With r²SCAN, we obtain for the neutral Y self-interstitial in Y$_{3}$Sc$_{3}$In$_{2}$N$_{8}$ [Pm, no. 6] (32-atom simulation cell) a displacement d$_{max}$ of the most displaced host atom of 0.570 angstrom.
Calculations on LaIrGa$_{3}$ (100) [I4mm, no. 107] (6.4 Å slab) with SCAN+rVV10 yield a work function φ of 4.04 eV.
Calculations on a (10$\bar{1}$0)-oriented slab of Hf$_{3}$RhPd$_{2}$Al$_{3}$ (around 12 Å in thickness, indices relative to the ordered structure's axes, outermost Pd exchanged for Pt) with HSE06 yield a density of states N(E) averaged over approximately E$_{F}$ ± 0.2 eV of 0.491 states/eV per atom.
Calculations on a neutral Pt-on-Cu antisite defect in Ba$_{3}$Pt$_{7}$Cu$_{2}$ [R$\bar{3}$m, no. 166] (36-atom simulation cell) with HSE06 yield a density of states N(E) averaged over approximately E$_{F}$ ± 0.4 eV of 0.318 states/eV per atom.
With MACE-MPA-0 (machine-learned potential), we obtain for zinc-blende MnTe a bulk modulus of 37 GPa. As measured, MnTe (F-43m) has a bulk modulus of 37 GPa (film, from Brillouin-scattering elastic constants).
With PBEsol, we obtain for BaSrIrAl [Cm, no. 8] a bulk modulus of 24 GPa.
With r²SCAN, we obtain for P$_{4}$N$_{6}$O (010) [Pnnm, no. 58] (3.4 Å slab) an ionization potential of 6.10 eV.
With HISS, we obtain for the (110) surface of Zr3Fe2Ir [P4/mmm] (6.8 Å film) (remark: doubtful: it includes the strain energy of another functional's geometry) a specific surface energy of 1.39 J/m^2.
Calculations on Nb at the Zr position (next to 12 Al and 4 Zr) in YZr$_{3}$Al$_{8}$ [R3m, no. 160] (substituted fraction x = 1/12) with HISS yield a density of states N(E) averaged over approximately E$_{F}$ ± 0.4 eV of 0.284 states/eV per atom.
Calculations on InGaPSb [P3m1, no. 156] with HSEsol+SOC yield a theoretical largest gap near E$_{F}$ of 0.403 eV and a theoretical highest occupied to lowest unoccupied eigenvalue gap of 0.403 eV.
Calculations on a neutral B vacancy (10-fold site) in Mn$_{5}$B$_{3}$ [Fmmm, no. 69] (32-atom simulation cell) with r2SCAN+rVV10 yield a density of states N(E) averaged over approximately E$_{F}$ ± 0.4 eV of 0.506 states/eV per atom, a spin polarization near E$_{F}$ of 21.87 %, a total magnetization of the cell of 35.37 μB and a largest atomic spin magnetic moment of 2.464 μB.
Calculations on NiZnAs [F-43m] with HSE06 yield a density of states N(E) averaged over approximately E$_{F}$ ± 0.4 eV of 0.338 states/eV per atom.
With PBEsol, we obtain for W substituting for Ca in CaY2Al9 [R-3m] (1 in 4) a density of states N(E) averaged over approximately E$_{F}$ ± 0.4 eV of 0.491 states/eV per atom.
Calculations on a neutral F vacancy (next to 2 Li and 2 Mn) in Li$_{2}$MnF$_{5}$ [C2/c, no. 15] (32-atom simulation cell) with r²SCAN (remark: doubtful) yield a total magnetization of the cell of 0.416 μB and a largest atomic spin magnetic moment of 3.991 μB.
With r2SCAN+SOC, we obtain for BaPtAuAs$_{2}$ [Cmme, no. 67] a density of states N(E) averaged over approximately E$_{F}$ ± 0.4 eV of 0.296 states/eV per atom.
With LAK, we obtain for Si at the Al position (next to 8 Ag and 4 Al) in Ag$_{5}$Al$_{3}$ [P$\bar{4}$m2, no. 115] (substituted fraction x = 1/12) a density of states N(E) averaged over approximately E$_{F}$ ± 0.4 eV of 0.268 states/eV per atom.